First-principles data

DFT-PBEsol run on LiS (space group No. 194) finished: volume = 16 Å³/atom
r2SCAN+rVV10 run on Ti2Co8Zn3InGa2 (space group No. 139), on the lattice of Ti2Rh8Zn3InGa2 finished: density of states within about 0.4 eV of the Fermi level = 0.579 states/eV per atom
r2SCAN+rVV10 run on CH3BrClF (space group No. 62) finished: hole mass (harmonic mean over directions) = 1.633 m_e
SCAN+rVV10 run on ScB12 (space group Fm-3m) finished: volume = 8 Å³/atom; vs experiment: volume = 7.80 Å³/atom (diffraction)
DFT-PBEsol run on Ca3Zn2CdS3Se3 (space group Cm) finished: mean electron effective mass = 0.21 m_e
MVS run on Pb2SiGe2 (space group No. 8), +2% uniaxial strain along [100] finished: calculated band gap = 0.0 eV
DFT-HSE06 run on ordered LiSrAs0.75P0.25 (space group No. 6), at 2 GPa finished: calculated smallest direct gap = 1.676 eV, hole mass (harmonic mean over directions) = 0.325 m_e
DFT-PBEsol run on ordered AgCNTe0.75S0.25 (space group No. 6) finished: median energy of the optical transitions = 5.060 eV
DFT-PBEsol run on AlNbCN (space group P4/mmm) finished: volume = 10 Å³/atom
GFN1-xTB (tight binding) run on InGa3N3As (space group No. 160) (remark: doubtful: it relaxed to a cell whose proportions differ from the given one's by over 8%) finished: lowest optical phonon at the zone centre (negative if imaginary) = 22.58 cm⁻¹
DFT-PBEsol run on Cu2CdGeSe4 (space group No. 5) finished: energy relative to the I-42m order = 11.67 meV/atom
HSE06@PBE run on KLaZrSnO6 (space group No. 82), +1% biaxial strain in the (110) plane finished: calculated smallest direct gap = 5.795 eV